{"compound": "Ru3NbTaLa", "space_group": "I4/mmm, no. 139", "method": "HSE06", "density of states within about 0.4 eV of the Fermi level [states/eV per atom]": 0.448, "shear modulus (Hill average) [GPa]": 82.05, "Young's modulus (Hill average) [GPa]": 213.4, "highest zone-centre vibration of the computed cell [cm⁻¹]": 273.4, "Poisson's ratio (Hill average)": 0.300, "longitudinal speed of sound in a polycrystal [km/s]": 5.083}
{"compound": "YLaO3", "space_group": "P3m1, no. 156", "system": "(0001) biaxial strain, ε = -0.75%", "method": "r2SCAN", "lattice constant a [Å]": 3.772, "lattice constant c [Å]": 6.042, "density [g/cm³]": 6.151, "mean distance to the nearest neighbour [Å]": 2.325, "shortest distance from O to its first shell of neighbours [Å]": 2.226, "longest distance from O to its first shell of neighbours [Å]": 3.129}
{"compound": "Cu2Pt3Sr", "space_group": "P6/mmm, no. 191", "method": "PBEsol", "remark": "without LO-TO splitting", "highest zone-center phonon [cm⁻¹]": 266}
{"compound": "Ga2PSb", "space_group": "R3m, no. 160", "method": "r2SCAN", "remark": "without LO-TO splitting", "highest zone-center phonon [cm⁻¹]": 357}
{"compound": "IrW", "space_group": "Cmmm, no. 65", "system": "lattice fixed to that of VIr", "method": "r2SCAN", "density of states within about 0.2 eV of the Fermi level [states/eV per atom]": 0.687, "mean Fermi velocity [10⁵ m/s]": 4.285, "Drude plasma energy (mean over directions) [eV]": 5.782, "resistivity times mean free path, ρλ (mean over directions) [10⁻¹⁶ Ω m²]": 7.896}
{"compound": "SnS2", "space_group": "Pna2_1, no. 33", "method": "PBEsol", "volume [Å³ per atom]": 27.3}
{"compound": "NaAsTe2", "space_group": "R3m, no. 160", "method": "PBEsol", "remark": "doubtful", "mean electronic relative permittivity": 19.91, "long-wavelength refractive index (mean over directions)": 4.462}
{"compound": "Fr2NbSeCl5", "space_group": "I4mm", "method": "PBEsol", "volume [Å³ per atom]": 31.8}
{"compound": "HgZn2O3", "space_group": "C2/m, no. 12", "method": "HSE06", "computed band gap [eV]": 2.12}
{"compound": "L10 MnIr", "method": "PBEsol+DMFT", "largest lasting moment of a d shell in the paramagnet [μB]": 3.046, "largest instantaneous moment of a d shell [μB]": 3.344}
{"compound": "Ga3CuAgLa", "space_group": "P-6m2, no. 187", "method": "r2SCAN", "volume [Å³ per atom]": 18.6}
{"compound": "Al3CuTi2", "space_group": "P2/m, no. 10", "method": "SevenNet-l3i5 (machine-learned potential)", "highest zone-centre vibration of the computed cell [cm⁻¹]": 374.5}
{"compound": "ZrScN", "space_group": "P-6m2, no. 187", "method": "HSE12s", "lowest optical phonon at the zone centre (negative if imaginary) [cm⁻¹]": 49.33}
{"compound": "Zr3SSe5", "space_group": "P3m1, no. 156", "system": "(0001) biaxial strain, ε = -1%", "method": "r²SCAN+D3(BJ)", "volume [Å³ per atom]": 24.7}
{"compound": "anatase TiO2", "space_group": "I4_1/amd, no. 141", "system": "strained +3% in shear between [100] and [001]", "method": "r2SCAN", "lowest optical phonon at the zone centre (negative if imaginary) [cm⁻¹]": 137.8, "lattice thermal conductivity across the c axis at 300 K [W/(m K)]": 11.08, "lab value": "TiO2 (I41/amd): thermal conductivity 13.9 W/(m K) (film, 345 nm, in the basal plane, 295 K, beam-offset time-domain thermoreflectance)"}
{"compound": "Ga2I3Br", "space_group": "C2, no. 5", "method": "HSE06+D3(BJ)", "computed band gap [eV]": 2.56}
{"compound": "Ti2WO6", "space_group": "C2, no. 5", "method": "PBEsol+SOC", "magnetic moment [μB per atom]": 0.13}
{"compound": "Al2CdZn2Se6", "space_group": "P1, no. 1", "method": "SevenNet-0 (machine-learned potential)", "shear modulus (Hill average) [GPa]": 17.36, "Young's modulus (Hill average) [GPa]": 44.27, "highest zone-centre vibration of the computed cell [cm⁻¹]": 328.0, "energy of mixing from Zn3Al2Se6 and Cd3Al2Se6 in the R3 structure [meV/atom]": 1.315, "Poisson's ratio (Hill average)": 0.275, "longitudinal speed of sound in a polycrystal [km/s]": 3.532}
{"compound": "In5As4Sb", "space_group": "R3m, no. 160", "method": "HSE06", "volume [Å³ per atom]": 29.8}
{"compound": "Pb4MgSe5", "space_group": "R-3m", "method": "HSE06", "remark": "doubtful: it includes the strain energy of another functional's geometry", "formation energy [eV per atom]": -0.74}
{"compound": "TaZrSi", "space_group": "Fmmm, no. 69", "method": "PBEsol", "bulk modulus [GPa]": 176}
{"compound": "ZnGa6La", "space_group": "P4/mmm, no. 123", "method": "BEEF-vdW", "volume [Å³ per atom]": 20.4}
{"compound": "bcc V", "system": "-0.75% uniaxial strain parallel to [111]", "method": "MEAM (force field)", "volume [Å³ per atom]": 13.9, "lab value": "unstrained V (Im-3m): volume 13.82 Å³/atom (diffraction)"}
{"compound": "Zn2Cd2S3Se", "space_group": "Pm, no. 6", "method": "WC", "electron effective mass [electron masses]": 0.12}